According to revTPSS, Ba2V4Te3O18 (#15) has a calculated min. direct gap of 2.91 eV.
Experiment gives CaSe (Fm-3m) a zone-centre LO phonon of 220 cm⁻¹. According to r2SCAN+D4, rock-salt calcium selenide has a highest Γ-point phonon frequency including LO-TO splitting of 267 cm^-1 and a Γ-point LO phonon wavenumber of 267 cm^-1.
As measured, AlAs (F-43m) has a shear modulus of 44 GPa, a Young's modulus of 116 GPa, a Poisson's ratio of 0.3 (zincblende), a C11 of 120.2 GPa and a C12 of 57.5 GPa (zincblende). According to r2SCAN+D3, zinc-blende aluminum arsenide (#216) has an orientation-averaged shear modulus G of 45.2 GPa, a polycrystalline elastic modulus E of 114 GPa, a ν_iso of 0.257, an elastic stiffness c11 of 119 GPa, an elastic stiffness c12 of 57.8 GPa and an elastic stiffness c13 of 57.8 GPa.
At the HSEsol level, Gd2CuO4 (I4/mmm) shows a Gd spin magnetic moment m_s of 6.85 μB and a Cu spin magnetic moment m_s of 0.64 μB.
As measured, NiSO4·H2O (C2/c) has a = 6.829, b = 7.605, c = 7.463 Å (monoclinic kieserite type (alpha), single crystal, 293 K, C2/c setting, single-crystal XRD, on the paper's own axes). According to HSE06, NiSO4·H2O (#15) has an a-axis lattice constant of 6.744 Å, a length of lattice vector b of 7.754 Å, a lattice parameter c of 7.454 Å and a ∠(a, c) of 116.16 °.
In the lab, Sn (Fd-3m) shows a zone-centre TO phonon of 200 cm⁻¹ (diamond, k = 0) and a zone-centre LO phonon of 197 cm⁻¹ (α-Sn, diamond structure, degenerate with TO). At the r2SCAN+D4 level, α-tin (#227) shows a TO phonon frequency at Γ of 191 cm^-1 and a Γ-point LO phonon wavenumber of 191 cm^-1.
At the PBE level, C15 TmPt2 (remark: 4f moments left out) shows a magnetic moment per atom of 0.00 μB per atom.
According to PBE, Ru2VGe (Fm-3m) has a V/N of 13.7 Å³/atom.
In the lab, C (Fd-3m) shows a bulk modulus of 443 GPa (diamond, 298 K). According to PET-MAD, Reuss's bound at 300 K, on a structure that the potential relaxed and DFT didn't, carbon (C) (#227) has a K_0 of 402 GPa.
Experimentally, Cs2SnP2Se6 (P21/c) has a band gap of 2.06 eV (monoclinic). According to HSE06, corrected for spin-orbit coupling, Cs2SnP2Se6 (#14) has a calculated energy band gap of 2.81 eV.
When YbCd6 (I23) is measured, the volume is 22.76 Å³/atom (diffraction). According to r2SCANh, YbCd6 (#197) has a V/N of 22.7 Å³/atom.
According to optB86b-vdW, ytterbium hexaboride (YbB6) (#221) has a magnetic moment per atom of 0.00 μB per atom.
Experimentally, AgGaO2 (Pna21) has a volume of 13.59 Å³/atom (293 K, diffraction). According to SCAN, α-silver gallium oxide (#166) has a V/N of 11.9 Å³/atom.
As measured, CrSi (P213) has a volume of 12.33 Å³/atom (diffraction). According to vdW-DF-cx, chromium monosilicide (CrSi) (#198) has a V/N of 11.9 Å³/atom.
According to HSE06, CdCl2-type nickel(II) iodide (on the r2SCAN+D3 structure) (remark: on the structure from r²SCAN+D3, of the electrons alone, at long wavelengths) has a refractive index of 2.37 and a linear birefringence of 0.329.
According to HSEsol, cobalt tantalate (CoTa2O6) (#136) (remark: of the electrons alone, at long wavelengths) has a refractive index of 2.20 and a linear birefringence of 0.0868.
At the HSE06+D3 level, K3GdF6 (P21/c) shows a Gd spin magnetic moment m_s of 6.84 μB.
According to RPBE, potassium hexaboride (KB6) (#221) has a V/N of 11.0 Å³/atom.
At the r2SCAN level, GdFe3(BO3)4 (R32) shows a formation energy of -2.40 eV per atom.
In the lab, In2O3 (phase not stated) shows a Young's modulus of 160.03 GPa (film, 298 K, crystallised by plasma bombardment at -800 V bias, on glass, 30 nm indentation depth, nanoindentation). At the r2SCAN+D4 level, bixbyite In2O3 (Ia-3) shows an orientation-averaged shear modulus G of 64.9 GPa, a polycrystalline elastic modulus E of 173 GPa, a ν_iso of 0.333, an elastic stiffness c11 of 256 GPa, an elastic stiffness c12 of 130 GPa and an elastic stiffness c13 of 130 GPa.
As measured, K2EuGeSe5 (P21/c) has a volume of 29.22 Å³/atom (167 K, diffraction). According to optB88-vdW, K2EuGeSe5 (P21/c) has a V/N of 28.9 Å³/atom.
Experimentally, YPd3 (Pm-3m) has a formation enthalpy of -0.819 eV per atom (give or take 0.067, by direct synthesis calorimetry). At the BEEF-vdW level, L12 YPd3 (#221) shows a formation energy of -0.88 eV per atom.
Experiment gives Be2SiO4 (R-3) a formation enthalpy of -2145.6 kJ/mol (phenakite, 298.15 K). At the HSE06 level, phenacite (beryllium silicate) shows a formation energy of -2.89 eV per atom.
Measurements on PtSi (Pnma) find a = 5.93 Å (oP8, on the paper's own axes). According to r2SCAN0, MnP-type platinum silicide has an a-axis lattice constant of 5.600 Å, a length of lattice vector b of 3.555 Å and a lattice parameter c of 5.932 Å.